Calculated properties

Within DFT (LDA), titanium disulfide (P-3m1) ((0001) biaxial strain, ε = +0.5%) is found to have a mean Fermi velocity of 3.452 10⁵ m/s, an energy relative to the unstrained cell of 0.492 meV/atom and a mean in-plane stress, positive in tension of 0.926 GPa.
AgIn (P3m1) (under uniaxial strain of +1.6% in the [0001] direction) was studied in DFT-PBE, where its mean Fermi velocity equals 9.243 10⁵ m/s.
Within DFT (LDA), FeO (Fm-3m) (+1% biaxial strain in the (001) plane) is found to have a mean Fermi velocity of 3.045 10⁵ m/s, a largest spin moment on one atom of 3.387 μB, an energy relative to the unstrained cell of 0.842 meV/atom and a mean in-plane stress, positive in tension of 1.553 GPa. As measured, FeO (Fm-3m) has an ordered moment of 4.03 μB (for Fe, for the composition Fe₀.₉₉O, at 8 K, by neutron diffraction, on a powder).
Within DFT-PBEsol, ordered TiSi0.5Ge0.5 (C2/m) ((001) biaxial strain, ε = +1%) (remark: doubtful) is found to have a mean Fermi velocity of 3.658 10⁵ m/s.
CuNi (Cmmm) was studied in WC, where its mean Fermi velocity equals 3.373 10⁵ m/s.
NbN (Fm-3m) was studied in DFT-PBEsol, where its mean Fermi velocity equals 9.002 10⁵ m/s, its shear modulus (Hill average) equals 136.8 GPa, its Young's modulus (Hill average) equals 361.2 GPa, its energy relative to the P63/mmc structure equals 151.2 meV/atom, its Poisson's ratio (Hill average) equals 0.321 and its longitudinal speed of sound in a polycrystal equals 7.825 km/s. As measured, it has a shear modulus of 165 GPa (Voigt average of elastic constants measured by neutron scattering), a Young's modulus of 400 GPa (sound velocity) and a Poisson's ratio of 0.26 (sound velocity). As measured, NbN (hexagonal epsilon-NbN, P63/mmc) has a longitudinal speed of sound of 8.77 km/s (ceramic, 300 K, ultrasonic interferometry).
PdTi (R-3m) was studied in SCAN, where its mean Fermi velocity equals 3.067 10⁵ m/s.
Within PBE+D3(BJ), zinc germanium nitride (P-6m2) (fixed ZnSiN2 cell) is found to have a mean Fermi velocity of 4.337 10⁵ m/s.